Calculated properties

α-WP₂, +6.75% [010]/[001] shear strain; DFT-PBE; electronic density of states near the Fermi level (within about 0.2 eV) 0.255 states/eV per atom; strain energy E_s 15.38 meV per atom; shear stress 4.643 GPa
rock-salt MgSe; DFT (LDA); static ε_r 17
CsRbZrF₆ (P3̄m1, No. 164), -1.5% uniaxial strain parallel to [11̄00]; DFT-PBEsol; volume 18 Å^3/atom
ordered Ge₀.₂₅Si₀.₇₅O₂ (Pmmm, No. 47), +2.4% (001) biaxial strain, out-of-plane dimension fixed; GLLB-SC; calculated energy band gap 5.7 eV
NbMoSe₃Te, free-standing 2D crystal; DFT-PBEsol; electronic density of states near the Fermi level (within about 0.2 eV) 0.703 states/eV per atom
ScTa (P4/mmm); DFT-PBEsol; electronic density of states near the Fermi level (within about 0.2 eV) 1.183 states/eV per atom; average electron speed at the Fermi level 3.483 10⁵ m/s
Sr₄MnOsO₈ (Cmmm, No. 65); PBE+U; lattice parameter a 5.667 angstrom; cell parameter along the b axis 12.48 angstrom; c 5.665 angstrom
EuCaGe (Pnma, No. 62); PBE+U; largest atomic spin magnetic moment 6.760 μB
Zr2Ti3N5 (C2/m), +2% uniaxial strain along [001]; PET-OMAD-S (machine-learned potential); strain energy E_s 3.529 meV per atom; uniaxial stress (tension positive) 5.458 GPa
ordered GaTe₀.₂₅Se₀.₅S₀.₂₅ (P3m1, No. 156); PBE+D3(BJ); calculated smallest valence-to-conduction band gap at the same k-point 0.570 eV
ordered Zr₀.₅Ti₀.₅Si₂ (C2/m, No. 12); DFT-PBEsol; E_form -0.7 eV per atom
Cd₂ZnTe₃ (I4̄m2, No. 119), -3% uniaxial strain parallel to [001]; bond-order (force field); volume 31 Å^3/atom
olivine LiCoPO₄; rev-vdW-DF2; largest atomic spin magnetic moment 2.600 μB [lab value: ordered moment = 3.35 μB (olivine, for Co)]
wurtzite MgTe (P6₃mc, No. 186), +3% (101̄0) biaxial strain, out-of-plane dimension fixed; DFT-PBE; lowest ω_opt(Γ) (< 0 if imaginary) 43.22 1/cm; average electronic part of the relative permittivity 5.498; mean long-wavelength refractive index 2.345
FeCuMn₄O₈ (F4̄3m, No. 216); DFT-PBEsol (remark: not the ground state); magnetization M 0.9 μB/atom
ordered Hf₀.₅Zr₀.₅NbSi₂ (Pmm2, No. 25); DFT-PBEsol; E_form -0.5 eV per atom
ordered PbS₀.₅Se₀.₅ (Amm2, No. 38); rSCAN; calculated smallest valence-to-conduction band gap at the same k-point 1.231 eV [lab value: PbS0.5Se0.5 (alloy, Fm-3m): band gap = 0.33 eV (300 K)]
Zr₂TiWSi₄ (Pmm2, No. 25); DFT (LDA); calculated energy band gap 0.0 eV
Ag2F3 (R-3c); DFT-r2SCAN; electronic density of states near the Fermi level (within about 0.2 eV) 1.086 states/eV per atom
LaTe₃, free-standing 2D crystal, strained -0.5% along both in-plane axes; DFT-PBE; E_vac − E_F 5.0 eV
HfSSe, free-standing 2D crystal; DFT (LDA); average nearest-neighbor distance ⟨d_NN⟩ 2.543 angstrom; thickness excluding van der Waals radii 3.187 angstrom; lattice parameter a 3.626 angstrom; cell parameter along the b axis 6.259 angstrom; average distance from the Hf site to its 6 nearest neighbors 2.573 angstrom
ordered Ta₀.₅Nb₀.₅O₂ (Pmmm, No. 47), +2.4% uniaxial strain parallel to [010]; LAK; electronic density of states near the Fermi level (within about 0.4 eV) 0.332 states/eV per atom
Sb₂Te₃, free-standing 2D crystal; r2SCAN+D4 (remark: doubtful); directionally averaged hole effective mass (harmonic mean) 0.474 m₀
CdGeO3 (R-3c), +1% biaxial strain in the (0001) plane; WC; electron band mass 0.17 m₀
Na2CoSnO4 (C2/m), -1% biaxial strain in the (001) plane; DFT-PBE (remark: doubtful); electron band mass 2.14 m₀
ordered Ge₀.₅Si₀.₅O₂ (F4̄3m, No. 216), P = 5 GPa; PET-OMat-S (machine-learned potential); lowest ω_opt(Γ) (< 0 if imaginary) -163.0 1/cm
HfNb₄C₂N₃ (R3m, No. 160); PET-MAD-S 1.6 (machine-learned potential); elastic stiffness coefficient c44 158.7 GPa
MnZnS₂ (Cm, No. 8), (001)-plane biaxial strain: +0.75%; DFT-PBEsol; magnetization M 0.0 μB/atom
Ta₄Nb₂N₃ (Cm, No. 8); DFT-PBEsol; calculated energy band gap 0.0 eV
ordered AlP₀.₇₅As₀.₂₅ (Amm2, No. 38); WC; directionally averaged hole effective mass (harmonic mean) 0.303 m₀
YScAl2O6 (P-3m1); GW (G0W0@PBE); calculated smallest valence-to-conduction band gap at the same k-point 6.144 eV
β-Ga2O3 (C2/m), -0.75% biaxial strain in the (010) plane; DFT-PBEsol; lattice parameter a 12.19 angstrom; cell parameter along the b axis 3.064 angstrom; c 5.770 angstrom; D_calc 5.947 g/cm^3; average nearest-neighbor distance ⟨d_NN⟩ 1.861 angstrom; shortest Ga–neighbor distance in the first coordination shell 1.832 angstrom [lab value: Ga2O3 (C2/m): a = 4.982, c = 13.433 Å (298 K, on the paper's own axes); unstrained Ga2O3 (beta, C2/m): density = 5.88 g/cm³]